Simulation summary

cubic Ag (Fm-3m)
functional: r2SCAN
volume: 17 Å³ per atom
experiment: volume 17.06 Å³/atom (diffraction)

monoclinic Al2GaIn3Sb6 (Cm), +0.8% isotropic strain within the (100) plane
functional: PBEsol
volume: 32 Å³ per atom

orthorhombic Ga2Tl2SeTe3 (Cmmm)
functional: PET-OMat-S (machine-learned potential)
volume: 31 Å³ per atom

zinc-blende NbN
functional: PBE
density of states within about 0.2 eV of the Fermi level: 0.694 states/eV per atom
mean Fermi velocity: 3.738 10⁵ m/s
energy relative to the P63/mmc structure: 399.8 meV/atom

Zr2CoCu (Pm)
functional: PET-OMat-S (machine-learned potential)
formation energy: -0.3 eV per atom

rhombohedral Cs2TeCl3Br3 (R3m)
functional: r2SCAN+rVV10
remark: doubtful: it includes the strain energy of another functional's geometry
formation energy: -1.5 eV per atom

Pb2SSe, sheet, +1% biaxial strain in its plane
functional: vdW-DF-cx
remark: doubtful
ionization energy: 4.5 eV

wurtzite-derived MgGeN2, -1.5% isotropic strain within the (001) plane
functional: PBE
hole mass (harmonic mean over directions): 0.639 m_e
energy relative to the unstrained cell: 5.868 meV/atom
mean in-plane stress, positive in tension: -5.182 GPa

orthorhombic Ru2Sc2GeSi (Pmn21)
functional: PET-OMAD-S (machine-learned potential)
shear modulus (Hill average): 46.76 GPa
Young's modulus (Hill average): 126.7 GPa

HfO2 (P42/nmc)
functional: PET-OMat-S+D3(BJ) (machine-learned potential)
shear modulus (Hill average): 71.79 GPa
Young's modulus (Hill average): 190.9 GPa
elastic constant C11: 380.8 GPa
elastic constant C12: 228.7 GPa
elastic constant C13: 57.53 GPa
elastic constant C33: 297.3 GPa
experiment: HfO2 (P21/c): shear modulus 109.2 GPa (powder, sonic resonance at room temperature); HfO2 (phase not stated): Young's modulus 220 GPa

HfVS2Se2, 2D slab, +1% equibiaxial in-plane strain
functional: PBE
remark: doubtful
longest distance from V to its first shell of neighbours: 2.573 Å

GeO2 (P6422)
functional: rigid-ion Morse (force field)
volume: 17 Å³ per atom
experiment: GeO2 (P42/mnm): volume 9.22 Å³/atom (diffraction)

hexagonal Hf2Ba2P3Br3 (P-6m2), with the lattice vectors of Ba2Hf2P3Cl3
functional: LDA
density of states within about 0.2 eV of the Fermi level: 0.276 states/eV per atom

monoclinic Ni4B3 (C2/c), +1.5% isotropic strain within the (100) plane
functional: PBE
volume: 9 Å³ per atom
experiment: unstrained Ni4B3 (C2/c): volume 8.52 Å³/atom (diffraction)

MnFeBr4, sheet
functional: PBEsol+U
ionization energy: 6.4 eV

monoclinic Ni2PtRuGe4 (Pm)
functional: r2SCAN
density of states within about 0.2 eV of the Fermi level: 0.267 states/eV per atom

monoclinic VRuO4 (P21/c), +2% isotropic strain within the (001) plane
functional: PET-OMAD-S (machine-learned potential)
volume: 9 Å³ per atom

V3AlO6 (R3)
functional: PW91
magnetic moment: 0.2 μB per atom

ordered GaSe0.25S0.75, 2D slab
functional: HSE06@PBE
remark: doubtful
electron affinity: 3.5 eV

orthorhombic Pb5Al2GaNi2 (Imm2)
functional: PBE
formation energy: 0.1 eV per atom

tetragonal NiCo2Fe3 (P4/mmm)
functional: AM05
calculated band gap: 0.0 eV

orthorhombic PdBi (Cmc21), uniaxial strain ∥ [100]: +1.5%
functional: SevenNet-0 (machine-learned potential)
volume: 22 Å³ per atom
experiment: unstrained PdBi (Cmc21): volume 20.90 Å³/atom (diffraction)

h-BN (P63/mmc), +1% biaxial strain in the (0001) plane
functional: LDA
electron effective mass: 0.50 electron masses

BaHfO2S (P4mm)
functional: PBE
density: 6.269 g/cm³
mean distance to the nearest neighbour: 2.288 Å
lattice constant a: 4.040 Å
lattice constant c: 6.166 Å
mean distance from the Hf site to its 3 nearest neighbours: 2.092 Å

tetragonal PtLi2F6 (P42/mnm), +2% isotropic strain within the (001) plane
functional: PBEsol
remark: without LO-TO splitting
highest zone-center phonon: 621 cm⁻¹

CsH2PO4 (P21), -0.8% biaxial strain in the (001) plane
functional: r2SCAN
remark: without LO-TO splitting
highest zone-center phonon: 2903 cm⁻¹
experiment: unstrained CsH2PO4 (P21): highest zone-centre phonon 2680 cm⁻¹ (80 K, Raman)

monoclinic AlGa5N3Sb3 (Pm), -1% isotropic strain within the (010) plane
functional: MACE-MPA-0 (machine-learned potential)
energy relative to the unstrained cell: 0.609 meV/atom
mean in-plane stress, positive in tension: -0.423 GPa

BaCu2S2 (I4/mmm), +2% uniaxial strain along [100]
functional: PBEsol
lattice constant c: 12.31 Å
density: 5.901 g/cm³
mean distance to the nearest neighbour: 2.533 Å
shortest distance from S to its first shell of neighbours: 2.358 Å
longest distance from S to its first shell of neighbours: 2.381 Å
mean transverse strain: -0.452 %
experiment: BaCu2S2 (I4/mmm): a = 3.907, c = 12.648 Å (film, grazing-incidence X-ray diffraction)

monoclinic ordered Ta0.6Nb0.4C (C2/m)
functional: WC
formation energy: -0.7 eV per atom

trigonal CSi5 (P3m1)
functional: SevenNet-l3i5 (machine-learned potential)
formation energy: 0.2 eV per atom

FeMnB (Ima2)
functional: PBEsol
magnetic moment: 0.4 μB per atom

orthorhombic Hg3Pb3STe5 (Pmmm)
functional: PBE
formation energy: -0.1 eV per atom